Calculated properties

Mg6Ir2Au (P-3m1) by SCAN => calculated Eg 0.00 eV
AlB2-type tantalum diboride by DFT-PBEsol => D(E) averaged from about 0.2 eV below to about 0.2 eV above EF 0.336 states/eV per atom, average vF 8.819 10⁵ m/s
tetragonal ordered ZnS0.5Te0.5 (P-4m2), +0.8% uniaxial strain along [001] by DD-PBE0 => calculated direct band gap 1.765 eV
orthorhombic Ta2ZrMoC4 (Pmmm) by DFT (r2SCAN) => D(E) averaged from about 0.2 eV below to about 0.2 eV above EF 0.340 states/eV per atom
trigonal Hf3TaAl2C2 (P3m1) by DFT (r2SCAN) => basal-plane ρe-ph at 300 K 20.82 micro-ohm cm, phonon-limited resistivity along the c axis at 300 K 40.12 micro-ohm cm, e-ph coupling constant 0.339, electronic MFP λe (T = 300 K) 8.695 nm
InSbSSe2 (P3m1), +1.5% shear strain between [11-20] and [1-100] by DFT (LDA) => calculated Eg 0.34 eV
tetragonal BaPtSn3 (I4mm) by optPBE-vdW => volume 28.1 Å³/atom
cubic TiFeNiAl (F-43m), +4.5% biaxial strain in the (001) plane by EAM (force field) => lowest zone-centre optic mode frequency (negative when imaginary) 162.8 1/cm
monoclinic Rb2LaBiS4 (P2/m) by CAM-B3LYP => elastic-constant Debye temperature TD 247.9 K
monoclinic ordered Cs0.5K0.5SbO2 (C2) by DFT-PBEsol (remark: doubtful: it relaxed to a cell whose proportions differ from the given one's by over 8%) => conduction-band effective mass 0.81 m_e
monoclinic ordered YAl0.5In0.5O3 (Cm), -3% biaxial strain in the (100) plane, other dimensions held by hybrid DFT (HSE06) => avg. NN distance rNN 1.957 Å, minimum distance from O to its nearest neighbors 1.803 Å, maximum first-shell bond length around oxygen 2.294 Å
trigonal AlSc2In3N6 (P3m1) by r²SCAN+rVV10 (remark: doubtful) => hole effective mass (harmonic mean over directions) 0.576 m_e
cubic MoSnO4 (P2_13), +1.5% biaxial strain in the (001) plane by DD-RSH-CAM => calculated direct band gap 4.898 eV
rhombohedral MnZnSn2O6 (R3) by MACE-MPA-0 (machine-learned potential) => volume 12.3 Å³/atom
monoclinic molybdenum diphosphide (C2/m), at 3 GPa by DFT (r2SCAN) => a-axis length 8.438 Å, b 3.148 Å, cell length c 7.461 Å, density ρ 6.065 g cm⁻³, avg. NN distance rNN 2.380 Å, minimum distance from P to its nearest neighbors 2.185 Å; vs experimental value: MoP2 (C2/m): c = 7.472 Å (X-ray diffraction, on the paper's own axes)
CsNbCl6 (R-3), at 6 GPa by hybrid DFT (HSE06) => calculated Eg 3.18 eV
tetragonal ordered Cd0.25Hg0.5Zn0.25Te (P-4m2), +2% biaxial strain in the (110) plane, other dimensions held by GAM => lowest zone-centre optic mode frequency (negative when imaginary) 21.88 1/cm
tetragonal Zn3Al (I4/mmm) by PET-OMAD-S (machine-learned potential) => volume 14.6 Å³/atom
cubic CaZn3O4 (P-43m) by hybrid DFT (HSE06) => calculated direct band gap 3.124 eV
tetragonal Ru2CuAl (P4mm), on the lattice of Ag2CuAl by hybrid DFT (HSE06) => calculated Eg 0.00 eV
tetragonal ordered Cd0.2Mg0.8O (I-4m2) by GW (G0W0 from HSE06) => calculated direct band gap 4.151 eV
tetragonal Na2TlPSe4 (I-42m) by r²SCAN-L => heat of formation -0.69 eV/atom
AgSc2AsSe2 (I-4m2), on the lattice of AgGa2AsSe2 by PBE0 => calculated direct band gap 2.705 eV
2H delafossite silver aluminate by hybrid DFT (HSE06) => calculated Eg 2.88 eV; vs experimental value: AgAlO2 (Pna21): band gap 2.95 eV (powder)
tetragonal NaInSiO4 (I-4) by SCAN (remark: doubtful: it includes the strain energy of another functional's geometry) => heat of formation -2.32 eV/atom
Ta2V3Ni (R-3m) by DFT-PBEsol => stiffness matrix element C33 391.2 GPa, stiffness matrix element C44 89.20 GPa, ν (Hill average) 0.319, polycrystalline longitudinal elastic wave velocity vl 5.495 km s⁻¹, transverse sound velocity vt of the polycrystalline aggregate 2.836 km s⁻¹, elastic-constant Debye temperature TD 391.4 K
tetragonal ordered Ta2.5Nb0.5Si2 (P4/m) by optB88-vdW => volume 15.9 Å³/atom
tetragonal Ba2CrSbSO5 (I4mm) by SevenNet-0 (machine-learned potential) (remark: without LO-TO splitting) => top zone-centre optical mode 618 1/cm
monoclinic ordered Lu2Si1.5Ge0.5O7 (Pm) by r²SCAN+rVV10 => conduction-band effective mass 0.52 m_e
trigonal CuIn2SnBi (P3m1) by MACE-MPA-0 (machine-learned potential) => bulk elastic modulus 42 GPa
TiWC (Pmn21) by r²SCAN+SOC => volume 12.5 Å³/atom
rhombohedral ordered In0.6Al0.4P0.6Sb0.4 (R3m) by HISS => conduction-band effective mass 0.13 m_e